DFT results

HSE06 gives the (010) facet of Mn-Pt-Ni compound Mn2Pt6Ni (#69) (t_film = 11.3 Å) (remark: not the ground state) a magnetic moment of 1.21 μB/atom.

HSE06 predicts that the (110) facet of ruthenium iridium oxide RuIrO4 (#109) (t_film = 6.7 Å) has a work function φ of 6.12 eV.

r2SCAN predicts that a neutral platinum-site vacancy (site 2 of 4) in Ta-Pt-Al compound Ta2Pt9Al (#123) (simulation box of 24 atoms) has a mean radial shift ⟨Δr⟩ of the defect's first neighbours (negative if inward) of -0.043 Å and a maximum host-atom displacement Δr_max of 0.077 Å.

r2SCAN+SOC predicts that the (11-20) surface of RbWCl6 (R-3m) (9.5 Å film) has a DOS within ~0.2 eV of EF of 1.168 states/eV per atom.

PBEsol predicts that Ba4HfSn2RuO12 (#166) has a hole eff. mass (directional harmonic avg.) of 3.498 m0, a maximum spin magnetic moment on a single atom of 1.370 Bohr magnetons and a Ba4HfRu3O12–Ba4HfSn3O12 mixing energy (R-3m endmembers as reference) of 12.75 meV atom⁻¹.

PBEsol predicts that a neutral titanium-site vacancy in Ti-Pd-Bi compound Ti6PdBi (#200) (simulation box of 32 atoms) has a DOS within ~0.4 eV of EF of 1.227 states/eV per atom.

HSE06 gives a neutral As-on-P antisite in In3GaP2As2 (Fmm2) (32-atom cell, from the pure elements) (remark: doubtful: it includes the strain energy of another functional's geometry) a defect formation enthalpy ΔHf of -0.02 eV.

PBEsol gives the calcium tantalum nitride Ca3TaN3 (#63) a bulk modulus of 87 GPa.

rVV10 gives a sheet of Ga2SnI6 (R3) (1 layer) a calculated band gap Eg of 2.02 eV.

r2SCAN predicts that the (100) facet of Mo-Fe compound MoFe4 (#87) (t_film = 9.6 Å) (remark: doubtful) has a ⟨dNN⟩ of 2.472 Å, a film thickness measured between the outermost atomic centers of 8.729 Å and a minimum interatomic distance of 2.396 Å.

HSE06 gives the (010) surface of Sc2Ga3AlN6 (Cmmm) (19.2 Å film) an ionization energy of 4.26 eV.

BEEF-vdW predicts that Mn4GeS8 (R-3m) has a DOS within ~0.4 eV of EF of 0.607 states/eV per atom, a DOS spin polarization near EF of -22.92 % and a maximum spin magnetic moment on a single atom of 3.993 Bohr magnetons.

LDA gives Ba2SnPbOs2O12 (C2) a DOS within ~0.4 eV of EF of 0.540 states/eV per atom, a DOS spin polarization near EF of 3.66 % and a maximum spin magnetic moment on a single atom of 0.211 Bohr magnetons.

HSE06 gives the (110) facet of Ti-Cu-Ga compound Ti4CuGa5 (#83) (t_film = 4.4 Å) a DOS within ~0.2 eV of EF of 0.686 states/eV per atom.

r2SCAN predicts that the Y-Ni-Ga compound YNiGa2 (#63) has a unit-cell edge length a of 4.073 Å, a unit-cell edge length b of 10.14 Å, a unit-cell parameter c of 6.626 Å, a density of 6.966 g/cm3, a ⟨dNN⟩ of 2.563 Å and a minimum interatomic distance of 2.468 Å. In the lab, it shows a = 4.131, b = 10.05, c = 6.62 Å (diffraction, on the paper's own axes).

HISS gives Li4Tl2ICl5 (I-42m) a bulk modulus of 21 GPa.